First-principles data

SbO(AsO4) (C2/c, No. 15) was studied in r²SCAN+rVV10, where its bulk modulus equals 86 GPa.
Within r²SCAN+rVV10, titanium diselenide (TiSe2) (R3m, No. 160) is found to have a bulk modulus of 38 GPa.
InSbTe (P-3m1, No. 164) was studied in r²SCAN+rVV10, where its bulk modulus equals 23 GPa.
Lu3InC (Pm-3m) was studied in DFT-r2SCAN, where its bulk modulus equals 94 GPa.
Within DFT-r2SCAN, NaCaSb (P-62m) is found to have a bulk modulus of 35 GPa.
ThNi2Rh3 (P6/mmm, No. 191) was studied in DFT-r2SCAN, where its bulk modulus equals 202 GPa.
In the lab, YCu (Pm-3m) shows a bulk modulus of 70.1 GPa (single crystal, from measured single-crystal elastic constants). YCu (I41/amd, No. 141) was studied in DFT-r2SCAN, where its bulk modulus equals 71 GPa.
Within DFT-r2SCAN, RhPtZn2 (P4/mmm, No. 123) is found to have a bulk modulus of 198 GPa.
Experimentally, ZnAl2Se4 (defect chalcopyrite, I-4) has a bulk modulus of 43.7 GPa (second-order Birch-Murnaghan fit, high-pressure X-ray diffraction). Within DFT-r2SCAN, zinc aluminum selenide (ZnAl2Se4) (Cm, No. 8) is found to have a bulk modulus of 24 GPa.
Within DFT-r2SCAN, Co7Ge2 (Im-3m) is found to have a bulk modulus of 188 GPa.
LiV2Co2Pd7 (P4/mmm, No. 123) was studied in DFT-PBEsol, where its bulk modulus equals 185 GPa.
Within DFT-r2SCAN, MoRe3C2 (P-6m2, No. 187) is found to have a bulk modulus of 397 GPa.